Simulation summary

We ran DFT-PBEsol on the (100) face of orthorhombic TaW in Cmmm (11.1 Å thick) and found that its calculated band gap is 0.00 eV.
We ran DFT-PBE on the (010) face of orthorhombic SnSiO4 in Cmmm (9.8 Å thick) and found that its calculated band gap is 1.19 eV.
When a two-dimensional (2D) nanosheet of monoclinic InAlS3 in Cm (thickness of 3 layers) is calculated with PBE+D3(BJ) (remark: doubtful), the calculated band gap is 1.04 eV.
We ran HSE06@PBE on the (11-20) surface of BAlAsBi in R3m (7.9 Å film) and found that its calculated band gap is 1.00 eV.
When a sheet of GeSSe in P3m1 (1 layer) is calculated with PBE+D3 (remark: doubtful: the gap is so narrow that the bands may be crossed or inverted), the calculated band gap is 0.08 eV.
We ran DFT (LDA) on the (100) surface of Nb3B2 in P4/mbm (12.3 Å film) and found that its calculated band gap is 0.00 eV. In the lab, bulk Nb3B2 (P4/mbm) shows a band gap of 0 eV (metallic, no gap).
We ran r2SCANh+D4 on tetragonal AlGaSb2 in P-4m2 and found that its calculated band gap is 1.05 eV.
We ran DFT-r2SCAN on Ru in Fm-3m and found that its calculated band gap is 0.00 eV. Experimentally, Ru (hexagonal, P63/mmc) has a band gap of 0 eV (a metal, no gap).
When a film with its surfaces parallel to the (10-10) planes of Hf (with a thickness of about 11 Å) is calculated with r2SCAN+rVV10, the calculated band gap is 0.00 eV.
When the (110) face of fluorite-type Al2Cu in Fm-3m (12.3 Å thick) is calculated with DFT-r2SCAN, the calculated band gap is 0.00 eV. Experimentally, bulk Al2Cu (Al2Cu type, I4/mcm) has a band gap of 0 eV (a metal, no gap).
We ran DFT-PBE on chalcopyrite CuGaTe2 and found that its calculated band gap is 0.20 eV. In experiments on it, the band gap is 1.23 eV (chalcopyrite).
We ran DFT-HSE06 on BaPb2Ti3O9 in P3m1 and found that its calculated band gap is 3.83 eV.
When monoclinic Au3CuSn4 in C2/m is calculated with PW91, the calculated band gap is 0.00 eV.
We ran HSE06@PBE on the (11-20) face of rhombohedral MgPbSSe in R3m (4.0 Å thick) and found that its calculated band gap is 3.29 eV.
We ran DFT-PBEsol on the (11-20) surface of GaAl2As2Sb in P3m1 (6.2 Å film) (remark: doubtful: the gap is so narrow that the bands may be crossed or inverted) and found that its calculated band gap is 0.12 eV.
We ran DFT-r2SCAN on the (11-20) surface of Al3InAsSb3 in R3m (17.3 Å film) and found that its calculated band gap is 0.67 eV.
When the (001) face of orthorhombic CuAl4 in Immm (14.0 Å thick) is calculated with DFT (LDA), the calculated band gap is 0.00 eV.
We ran r2SCAN+D3(BJ) on a two-dimensional (2D) nanosheet of rhombohedral In2SeS in R3m (thickness of 2 layers) and found that its calculated band gap is 1.61 eV.
We ran DFT-r2SCAN on Ta2O5 in Pmmn and found that its calculated band gap is 2.74 eV. Measurements on Ta2O5 (phase not stated) find a band gap of 3.85 eV (crystalline).
We ran PBE+D3(BJ) on a two-dimensional (2D) nanosheet of rhombohedral WS2 (thickness of 2 layers) and found that its calculated band gap is 1.36 eV. When WS2 (R3m) is measured, the optical gap is 1.95 eV (film, 1 layer, 295 K, micro-photoluminescence peak).
When the (010) face of monoclinic ZrTiO4 in P21/m (5.4 Å thick) is calculated with WC, the calculated band gap is 3.39 eV. When bulk ZrTiO4 (alloy, Pbcn) is measured, the band gap is 3.65 eV (diffuse reflectance at room temperature).
When a (110) film of CoFe (about 10 Å thick, with Pt for the outermost Fe) is calculated with DFT-r2SCAN, the calculated band gap is 0.00 eV.
When wurtzite AlP in P63mc is calculated with HSE06@PBE, the calculated band gap is 2.68 eV. In experiments on AlP (F-43m), the band gap is 2.45 eV (300 K, indirect).
We ran GFN1-xTB (tight binding) on SiGe7 in P-43m and found that its calculated band gap is 0.18 eV.